{"formula": "BeScSiAs", "sg": "No. 129", "xc": "linear response in PBEsol", "electron-phonon coupling λ": 0.18}
{"formula": "Tl₂PdLi", "sg": "No. 225", "xc": "linear response in PBEsol", "electron-phonon coupling λ": 0.59}
{"formula": "Sn₂Na₅", "sg": "No. 166", "xc": "r2SCAN", "computed band gap [eV]": 0.00}
{"formula": "Ta₂Na₂O₅F₂", "sg": "No. 109", "xc": "G0W0@r2SCAN, before the exciton", "computed band gap by G0W0, before the exciton [eV]": 6.00}
{"formula": "Cs2Bi2ZrO6", "sg": "R-3m", "xc": "HSE06", "computed band gap [eV]": 4.41}
{"formula": "AlSeBr", "sg": "No. 156", "xc": "the learned potential PET-MAD, at its own relaxed structure and not DFT's", "volume, as a learned potential alone relaxes it [Å³ per atom]": 28.45, "formation energy, as a learned potential alone relaxes it [eV per atom]": -1.142, "energy above rivals, as a learned potential alone relaxes it [meV per atom]": 9}
{"formula": "Mo₂Si₃As", "sg": "No. 99", "xc": "r2SCAN", "magnetic moment [μB per atom]": 0.00}
{"formula": "LiMg2Ga2", "sg": "P4/m", "case": "wavelength: 250, thickness: 10", "xc": "PBEsol", "least plasma energy over polarisations [eV]": 5.99, "ratio of the second-greatest to the greatest of the three principal plasma energies": 0.85, "reflectance at 250 nm [%]": 79, "plasmonic quality −ε1/ε2 at 250 nm": 2.78, "lightness L*": 88, "redness a*": -1}
{"formula": "zircon-type scandium orthovanadate", "sg": "No. 141", "xc": "HSE06", "computed least direct gap [eV]": 4.16, "measured": "optical gap = 3.49 eV (77 K, lowest band of the luminescence excitation spectrum)"}
{"formula": "RaLiI₃", "sg": "No. 63", "xc": "r2SCAN+rVV10", "magnetic moment [μB per atom]": 0.00}
{"formula": "In₂RhZr₃Hf₃", "sg": "No. 189", "case": "pair: Hf Zr", "xc": "PET-MAD, in a cluster expansion on structures that the potential relaxed and DFT didn't", "disordering temperature by a learned potential's cluster expansion [K]": 530, "temperature of full disorder by a learned potential's cluster expansion [K]": 3720, "share of antisites at 1000 K by a learned potential's cluster expansion [%]": 32.3, "ordering energy by a learned potential's cluster expansion [meV per atom]": 21}
{"formula": "W4TcSiB2", "sg": "I4/mcm", "xc": "r2SCAN", "computed band gap [eV]": 0.00}
{"formula": "RhHgLiF₆", "sg": "No. 163", "case": "temperature: 300", "xc": "Boltzmann equation in PET-MAD, on a structure that the potential relaxed and DFT didn't", "mean lattice thermal conductivity at 300 K by the Boltzmann equation in a learned potential [W/(m K)]": 2.23, "lattice thermal conductivity in its best direction at 300 K by the Boltzmann equation in a learned potential [W/(m K)]": 2.27, "lattice thermal conductivity in its worst direction at 300 K by the Boltzmann equation in a learned potential [W/(m K)]": 2.15, "ratio of the best direction's lattice thermal conductivity to the worst's at 300 K by the Boltzmann equation in a learned potential": 1.06, "mean lattice thermal conductivity with one isotope of each element at 300 K by the Boltzmann equation in a learned potential [W/(m K)]": 2.23, "mean width of the phonons, as a share of their frequency, at 300 K by the Boltzmann equation in a learned potential [%]": 5.9}
{"formula": "RhAlO₃", "sg": "No. 194", "xc": "GW (G0W0@r2SCAN)", "computed band gap [eV]": 3.49}
{"formula": "ilmenite LN", "xc": "r2SCAN, of the electrons alone, at long wavelengths", "refractive index": 2.037, "birefringence": 0.386, "measured": "LiNbO3 (R3c): refractive index = 2.2 (at 1550 nm), size of the birefringence = 0.09 (single crystal, at 589 nm)"}
{"formula": "Pb₂LaBa₂Li", "sg": "No. 115", "xc": "r2SCAN", "volume [Å³ per atom]": 37.8}
{"formula": "KAu3Te2", "sg": "C2/m", "xc": "r2SCAN", "density [g/cm³]": 9.02, "cohesive energy [eV/atom]": 2.94, "states at Fermi level [per eV per atom]": 0.063}
{"formula": "LiGaPo2", "sg": "P-4m2", "xc": "r2SCAN+rVV10", "formation energy [eV per atom]": -0.46}
{"formula": "TcPoS", "sg": "F-43m", "xc": "r2SCAN", "magnetic moment [μB per atom]": 0.00}
{"formula": "W₂BaP₂", "sg": "No. 38", "xc": "r2SCAN", "spin polarisation of the current, negative for the minority spin [%]": 0.0, "lowest plasma frequency of any direction [eV]": 0.60, "highest plasma frequency of any direction [eV]": 3.12, "resistivity times mean free path [10⁻¹⁶ Ω m²]": 47.1, "resistivity times mean free path, along the best axis [10⁻¹⁶ Ω m²]": 19.4, "resistivity times mean free path, along the worst axis [10⁻¹⁶ Ω m²]": 251.0}
{"formula": "LuMgPd2", "sg": "P4/mmm", "xc": "PBEsol", "density [g/cm³]": 9.71, "states at Fermi level [per eV per atom]": 0.38}
{"formula": "SbSO₄Cl", "sg": "No. 2", "xc": "r2SCAN+rVV10", "magnetic moment [μB per atom]": 0.00}
{"formula": "K4BeP2", "sg": "R-3m", "xc": "HSE06", "computed band gap [eV]": 1.89}
{"formula": "chalcopyrite magnesium germanium diphosphide", "xc": "r2SCAN with independent particles and r2SCAN's gap", "electronic permittivity by independent particles": 8.86, "spread of the onset of absorption between polarisations [eV]": 0.16}